Computed values

| Compound | Space group | Case | Theory | Remark | Result | lab value |
|---|---|---|---|---|---|---|
| GeSi2O6 | C222 | - | DFT (PBE) | - | electron effective mass m* 0.55 m₀ | - |
| MoCd2C2 | Imm2 | - | DFT (PBEsol) | - | a 3.056 Å; lattice parameter b 8.141 Å; c lattice constant 7.251 Å; density ρ 6.348 g/cm^3; mean nearest-neighbour (NN) spacing 2.142 Å | - |
| Bi2Mg2Cd | P-3m1 | - | r2SCAN meta-GGA | - | atomic volume 28.7 A^3/atom | - |
| Bi3SbTe6 | - | nanosheet, under an in-plane biaxial strain of +3.2% | r2SCAN meta-GGA | - | theoretical band gap E_g 0.80 eV | - |
| trirutile cobalt tantalate | - | +1.5% [100] uniaxial strain, lateral dimensions fixed | RPBE | - | total magnetic moment per atom 0.33 μB per atom | - |
| AlGa | P-3m1 | - | DFT (PBE) | - | atomic volume 17.7 A^3/atom | - |
| zirconium(IV) chloride | P2/c | - | DFT-LDA | - | electron effective mass m* 2.17 m₀ | - |
| Heusler SnMnNi2 | - | biaxially strained by +1.6% in the (111) plane | BLYP | - | total magnetic moment per atom 1.00 μB per atom | unstrained SnMnNi2 (Fm-3m): saturation moment per atom = 1.012 μB (saturation magnetisation) |
| SrGeN2 | P4/nmm | - | PET-MAD-S 1.6 (machine-learned potential) | - | E_form -0.58 eV/atom | - |
| rock-salt chromium mononitride | Fm-3m | - | r2SCAN meta-GGA | not the ground state | atomic volume 9.2 A^3/atom | volume = 8.92 Å³/atom (diffraction) |
| Zn2NiLa | Cmmm | +2.4% uniaxial strain parallel to [010] | DFT (PBE) | - | DOS within ~0.2 eV of E_F 0.632 states/eV per atom | - |
| Zn3O4 | Fd-3m | at the lattice parameters of Mn3O4 | DFT (PBEsol) | - | theoretical band gap E_g 0.00 eV | - |